DFT results

NiFe2Se4 (space group #12), -0.75% equibiaxial strain in (001) | DFT-LDA | magnetic moment: 0.49 μB per atom
Co6NiPd (space group #6) | r²SCAN | magnetic moment: 1.50 μB per atom
Fe3Ni5 (space group #65) | TM | magnetic moment: 1.44 μB per atom
Sr2CuCrO3S (space group #59), parallel (FM) spin order | PBEsol+U | magnetic moment: 0.38 μB per atom
VPt2S6 (space group #148), magnetic ordering: ferromagnetic | r²SCAN | magnetic moment: 0.12 μB per atom
CsCl-type iron monoaluminide | r²SCAN | magnetic moment: 0.37 μB per atom
MnGa4 (space group #229), +3% shear deformation between [110] and [001] | r²SCAN (remark: not the ground state) | magnetic moment: 0.17 μB per atom
L21 Co2FeAl, +2.4% equibiaxial strain in (110) | DFT-LDA | magnetic moment: 1.22 μB per atom; vs experiment: unstrained Co2FeAl (Fm-3m): saturation moment per atom = 1.35 μB (polycrystal, 4.2 K, SQUID magnetometry)
NpPt (space group #63), +2% equibiaxial strain in (001) | HSE | magnetic moment: 2.14 μB per atom
Co4CO (space group Fdd2), on the lattice of Co4CN | r²SCAN | magnetic moment: 0.91 μB per atom
karelianite (divanadium trioxide), +1% [11-20] uniaxial strain | HSE | magnetic moment: 0.80 μB per atom
RhCo5Ni4 (space group #156) | MS-PBEl | magnetic moment: 1.24 μB per atom
FeCo5Pd (space group R3m) | r²SCAN | magnetic moment: 1.73 μB per atom
Ge2MnReO6 (space group #225) | r2SCAN-L (remark: doubtful) | magnetic moment: 0.10 μB per atom
γ′-trinickel aluminide (space group #221) | r²SCAN | magnetic moment: 0.23 μB per atom; vs experiment: saturation moment per atom = 0.0575 μB (L12)
CrPd9Ag2 (space group #123), ferromagnetic (001) planes stacked antiferromagnetically | MVS (remark: doubtful) | magnetic moment: 0.00 μB per atom
Ba4TiRu3O12 (space group #166), pressurized to 7.5 GPa | AM05 | magnetic moment: 0.11 μB per atom
SnReSe4 (space group C2/m) | r2SCAN+rVV10 | magnetic moment: 0.41 μB per atom
BaLaFeSnO6 (space group #7), in the SrLaFeSnO6 lattice | GGA-PBEsol | magnetic moment: 0.50 μB per atom
Fe6O (space group #162) | GGA-PBEsol | magnetic moment: 2.02 μB per atom
FeCu2 (space group #11), +1.5% shear deformation between [100] and [010] | GGA-PBEsol (remark: not the ground state) | magnetic moment: 0.00 μB per atom
AcRuCoO6 (space group #149), -3% equibiaxial strain in (10-10) | vdW-DF2 | magnetic moment: 0.22 μB per atom
FeRh4ZnIn2 (space group #123) | r²SCAN | magnetic moment: 0.56 μB per atom
Cd3Y4Fe2 (space group #10) | DFT-LDA | magnetic moment: 0.28 μB per atom
MnFe4Co4Ni (space group #99), -3% [110] uniaxial strain | r²SCAN | magnetic moment: 2.12 μB per atom
iron tribromide (FeBr3) (space group #148), pressurized to 1 GPa | r2SCAN+rVV10 | magnetic moment: 0.00 μB per atom
Co5Pd (space group #164) | r²SCAN | magnetic moment: 1.59 μB per atom
Ta2VS2Se4 (space group #156) | r2SCAN+rVV10 (remark: doubtful: the cells may be in different spin or electronic states, so their differences needn't come from the stated change) | magnetic moment: 0.12 μB per atom
LiFe3C (space group #221) | DFT-LDA | magnetic moment: 1.00 μB per atom
Cu5Co7 (space group P3m1) | GGA-PBEsol | magnetic moment: 0.89 μB per atom
KPuCO5 (space group P63/mmc) | r²SCAN | magnetic moment: 0.38 μB per atom
TaCoIrNi (space group #47) | PBEsol+SOC | magnetic moment: 0.16 μB per atom